Within DFT-r2SCAN, Cu substituting for Ti in A15 Ti3Ir [Pm-3n, cubic] (1-in-24 replacement) is found to have an average DOS within approximately ±0.4 eV of the Fermi level of 1.151 states/eV per atom.
The neutral Ti vacancy in Ba2Ti2O5 [P4/mmm, tetragonal] (36-atom supercell) was studied in HLE17, where its average DOS within approximately ±0.4 eV of the Fermi level equals 0.374 states/eV per atom.
Pt3AuSb8 [R-3, rhombohedral] was studied in DFT-r2SCAN, where its average DOS within approximately ±0.4 eV of the Fermi level equals 0.288 states/eV per atom.
Within DFT-HSE06, neutral antisite Mo on the Nb sublattice in TaNb2Mo5 [I4/mmm, tetragonal] (32-atom supercell) is found to have an average DOS within approximately ±0.4 eV of the Fermi level of 0.449 states/eV per atom.
Pt5Cu7 [P3m1, trigonal] was studied in rMS-RPBEl, where its average DOS within approximately ±0.4 eV of the Fermi level equals 0.537 states/eV per atom.
Within DFT-r2SCAN, platinum diselenide (PtSe2) [Pnma, orthorhombic] is found to have an average DOS within approximately ±0.4 eV of the Fermi level of 0.325 states/eV per atom.
Neutral antisite P on the Fe sublattice in Nb4FeP [P4/mcc, tetragonal] (24-atom supercell) was studied in DFT-HSE06, where its average DOS within approximately ±0.4 eV of the Fermi level equals 0.548 states/eV per atom.
Within DFT-PBEsol, the neutral Zr vacancy (next to 2 C) in Zr6CO [R32, rhombohedral] (32-atom supercell) is found to have an average DOS within approximately ±0.4 eV of the Fermi level of 0.854 states/eV per atom.
Within rev-vdW-DF2, the neutral Hf vacancy in HfTi3CrC5 [R3m, rhombohedral] (40-atom supercell) (remark: doubtful: the cells may be in different spin or electronic states, so their differences needn't come from the stated change) is found to have an average DOS within approximately ±0.4 eV of the Fermi level of 0.418 states/eV per atom, a spin polarisation near the Fermi level of 21.16 %, a total magnetic moment per cell of 3.998 μB and a maximum site-projected spin moment of 1.189 μB.
Within MS-PBEl, a neutral N interstitial in WAlN2 [P3m1] (32-atom cell) is found to have an average DOS within approximately ±0.4 eV of the Fermi level of 0.198 states/eV per atom.
Within MS2, pyrite-type palladium diselenide is found to have an average DOS within approximately ±0.4 eV of the Fermi level of 0.568 states/eV per atom.
Within DFT-r2SCAN, neutral antisite Pt on the Si sublattice (site 1 of 3) in La2Pt3AuSi4 [P-4m2, tetragonal] (30-atom supercell) is found to have an average DOS within approximately ±0.4 eV of the Fermi level of 0.465 states/eV per atom.
Within HISS, NiAgCu3 [Cm, monoclinic] is found to have an average DOS within approximately ±0.4 eV of the Fermi level of 0.224 states/eV per atom, a spin polarisation near the Fermi level of -5.13 % and a maximum site-projected spin moment of 0.979 μB.
A neutral S vacancy (site 6 of 6) in Mo3VS6Se2 [Cm] (24-atom cell) was studied in r2SCAN+D3(BJ), where its average DOS within approximately ±0.4 eV of the Fermi level equals 0.249 states/eV per atom, its spin polarisation near the Fermi level equals -0.21 %, its total magnetic moment per cell equals 1.015 μB and its maximum site-projected spin moment equals 0.706 μB.
AuTeSe [P2/c, monoclinic] was studied in DFT-PBEsol, where its average DOS within approximately ±0.4 eV of the Fermi level equals 0.382 states/eV per atom.
Within DFT-PBEsol, O substituting for B (site 1 of 3) in yttrium tetraboride (YB4) [P4/mbm, tetragonal] (1-in-32 replacement) is found to have an average DOS within approximately ±0.4 eV of the Fermi level of 0.159 states/eV per atom.
Within DFT-PBEsol, neutral antisite Cu on the Mg sublattice in Mg2Pt5Cu [I4/mmm, tetragonal] (32-atom supercell) is found to have an average DOS within approximately ±0.4 eV of the Fermi level of 0.626 states/eV per atom.
Within DFT (LDA), AuCuSn2 [P3m1, trigonal] is found to have an average DOS within approximately ±0.4 eV of the Fermi level of 0.352 states/eV per atom.
Within BEEF-vdW, the neutral In vacancy in Pd9CuIn2 [P4/mmm, tetragonal] (24-atom supercell) is found to have an average DOS within approximately ±0.4 eV of the Fermi level of 0.934 states/eV per atom.
Within HSEsol, Cu4O3 [I4_1/amd, tetragonal] is found to have an average DOS within approximately ±0.4 eV of the Fermi level of 0.000 states/eV per atom and a maximum site-projected spin moment of 0.715 μB. In the lab, it shows an ordered moment of 0.46 μB (single crystal, for Cu, single-crystal neutron diffraction).
The neutral Zr vacancy in La2ScZrAs4 [P2/m, monoclinic] (32-atom supercell) was studied in DFT-HSE06, where its average DOS within approximately ±0.4 eV of the Fermi level equals 0.160 states/eV per atom.
Fe3PtPd2 [Pmmm, orthorhombic] was studied in SOGGA, where its average DOS within approximately ±0.4 eV of the Fermi level equals 0.788 states/eV per atom, its spin polarisation near the Fermi level equals -54.46 % and its maximum site-projected spin moment equals 3.012 μB.
The neutral Sc self-interstitial in Sc5Sb4Bi [Immm, orthorhombic] (30-atom supercell) was studied in DFT (LDA), where its average DOS within approximately ±0.4 eV of the Fermi level equals 0.409 states/eV per atom.
Within SCAN+rVV10, As substituting for Ti in Ti2Ag [I4/mmm] (1 in 18) is found to have an average DOS within approximately ±0.4 eV of the Fermi level of 0.780 states/eV per atom.